Q: What does r²SCAN give for As2CaPd4 in #136?
A: The reflectance (450 nm) is 48 %, the reflectance (550 nm) is 55 %, the reflectance (633 nm) is 60 % and the reflectance (650 nm) is 60 %.

Task: estimate the r²SCAN result for Ge4O9Sn in #5.
Answer: mean Bader basin volume (Sn) 22.6 Å³, mean Bader basin volume (Ge) 7.1 Å³ and mean Bader basin volume (O) 14.2 Å³

Task: estimate the r²SCAN result for GaNi9Si2 in #123.
Answer: mean Bader basin volume (Ni) 10.6 Å³, mean Bader basin volume (Ga) 10.8 Å³ and mean Bader basin volume (Si) 10.7 Å³

Task: estimate the r²SCAN+rVV10 shifted to the HSE06 gap result for RbBaDyBr6 in P-31c.
Answer: refractive index at long wavelengths 1.72, electronic permittivity 2.94, refractive index at 589 nm 1.75, birefringence at long wavelengths 0.023, birefringence at 589 nm 0.025 and Abbe number 32

Q: What does r²SCAN give for Fe8Mn in #139?
A: The width of hyperbolic range is 0.00 eV and the mean interband ε2 from 800 to 2500 nm is 45.

Q: What does HSE06 give for As2CsRb2 in #12?
A: The calculated least direct gap is 0.12 eV.

Q: What does r²SCAN with spin–orbit coupling give for NaScS2 in R-3m?
A: The valence spin splitting is 0.00 meV, the valence spin splitting coefficient α is 0.00 eV Å, the conduction spin splitting is 0.00 meV and the conduction spin splitting coefficient α is 0.00 eV Å.

Task: estimate the r²SCAN result for GaTi2 in #194.
Answer: volume 16.1 Å³ per atom
In experiments on it, the volume is 16.15 Å³/atom (diffraction).

Q: What does r²SCAN+rVV10 give for C11H20PPd in P-1?
A: The nearest neighbours (C–H) is 1.08 Å, the nearest neighbours (C–P) is 1.83 Å and the nearest neighbours (Pd–C) is 2.17 Å.

Task: estimate the r²SCAN result for CmNi2Pt3 in P6/mmm.
Answer: interband ε2 (3 eV) 15 and interband ε2 (5 eV) 6.2

Task: estimate the r²SCAN result for As2MnZr6 in #189.
Answer: bulk modulus 115 GPa

Q: What does r²SCAN give for AuSn4Sb in Cmcm?
A: The colour CIELAB (L*) is 92, the colour CIELAB (a*) is 0.00, the colour CIELAB (b*) is 3 and the colour CIELAB (C*) is 3.

Task: estimate the r²SCAN+rVV10 result for C11H5F4NO in #2.
Answer: gap slope with pressure -59.3 meV/GPa, calculated gap slope with log volume 0.82 eV, calculated least direct gap slope with log volume 1.28 eV and hydrostatic bulk modulus 13.8 GPa

Q: What does r²SCAN give for BLuPt2 in #180?
A: The volume is 15.8 Å³ per atom.

Task: estimate the r²SCAN result for MoSi2 in Pnma.
Answer: resistivity times mean free path along worst axis 103 ×10⁻¹⁶ Ω m²

Q: What does r²SCAN give for Mn2RhTa3 in #123?
A: The states at the Fermi level is 0.58 per eV per atom.

Q: What does r²SCAN+rVV10 give for C12H16O6 in #2?
A: The electron mass (at 7° from a) is 5.3 m_e, the electron mass (at 24° from [11−1]) is 16 m_e and the electron mass (at 19° from the normal to the ab plane) is 36 m_e.

Task: estimate the r²SCAN+rVV10 result for C7H5ClO2Ru in #14.
Answer: electrons per atom (filled shells, Ru 4d) 6.8, band centre from the valence band top (filled shells, Ru 4d) -2.53 eV, electrons per atom (filled shells, H 1s) 0.7, band centre from the valence band top (filled shells, H 1s) -6.49 eV, electrons per atom (filled shells, C 2p) 2.6 and band centre from the valence band top (filled shells, C 2p) -5.24 eV

Task: estimate the r²SCAN result for Ge2LaPt2 in #129.
Answer: states at Fermi level with spin-orbit coupling 0.52 per eV per atom

Task: estimate the r²SCAN result for AuPdPtY in #47.
Answer: states at Fermi level with spin-orbit coupling 0.16 per eV per atom

Q: What does r²SCAN give for CrGaZn2 in #123?
A: The elastic constant (C11) is 171 GPa, the elastic constant (C12) is 65.9 GPa, the elastic constant (C13) is 53.7 GPa, the elastic constant (C33) is 182 GPa, the elastic constant (C44) is 72.8 GPa and the elastic constant (C66) is 74.5 GPa.

Task: estimate the r²SCAN result for Nb6NiSn2 in P-62m.
Answer: plasma frequency 2.46 eV, rms Fermi velocity 2.71 ×10⁵ m/s, resistivity times mean free path 23.5 ×10⁻¹⁶ Ω m², lowest plasma frequency 1.83 eV, highest plasma frequency 3.39 eV and resistivity times mean free path along best axis 12.9 ×10⁻¹⁶ Ω m²

Q: What does r²SCAN give for Sr3Zn2 in #127?
A: The width of hyperbolic range is 0.00 eV and the mean interband ε2 from 800 to 2500 nm is 35.

Q: What does r²SCAN+rVV10 give for Br8IRb2 in #2?
A: The formation energy is -0.71 eV per atom.

Q: What does r²SCAN give for Au8SbZn2 in #12?
A: The plasma frequency is 5.60 eV, the rms Fermi velocity is 9.05 ×10⁵ m/s, the resistivity times mean free path is 14.9 ×10⁻¹⁶ Ω m², the lowest plasma frequency is 5.53 eV, the highest plasma frequency is 5.69 eV and the resistivity times mean free path along best axis is 14.6 ×10⁻¹⁶ Ω m².

Q: What does r²SCAN give for LaRh2PtB in P4/mmm?
A: The states at the Fermi level per eV per atom of its element (La 5d) is 0.031, the states at the Fermi level per eV per atom of its element (La 4f) is 0.010, the states at the Fermi level per eV per atom of its element (Rh 4d) is 0.15, the states at the Fermi level per eV per atom of its element (Pt 5d) is 0.062 and the states at the Fermi level per eV per atom of its element (B 2p) is 0.12.

Q: What does r²SCAN+rVV10 give for CeK2SnTe4 in #10?
A: The net magnetic moment is 0.12 μB per atom.

Q: What does r²SCAN give for Ag4AuIn in Cmmm?
A: The absorption of a small sphere in water (400 to 700 nm) is 23 μm²/μm³ and the absorption of a small sphere in water (700 to 1350 nm) is 1.4 μm²/μm³.

Q: What does r²SCAN give for Au6InLa2 in #164?
A: The formation energy is -0.70 eV per atom.

Task: estimate the r²SCAN result for BSi3Ti5 in #193.
Answer: colour CIELAB (L*) 77, colour CIELAB (a*) -3, colour CIELAB (b*) 3 and colour CIELAB (C*) 4

Q: What does r²SCAN give for Ba3Pd3Zn in #12?
A: The electrons per atom (filled shells, Ba 5p) is 6.0, the band centre from the Fermi level (filled shells, Ba 5p) is -13.97 eV, the electrons per atom (filled shells, Pd 4d) is 9.7, the band centre from the Fermi level (filled shells, Pd 4d) is -2.67 eV, the electrons per atom (filled shells, Zn 3d) is 10 and the band centre from the Fermi level (filled shells, Zn 3d) is -7.29 eV.

Q: What does r²SCAN give for Fe5Ni in #65?
A: The interband ε2 (0.5 eV) is 36, the interband ε2 (0.75 eV) is 30, the interband ε2 (1 eV) is 27, the interband ε2 (1.25 eV) is 24, the interband ε2 (1.5 eV) is 21 and the interband ε2 (2 eV) is 17.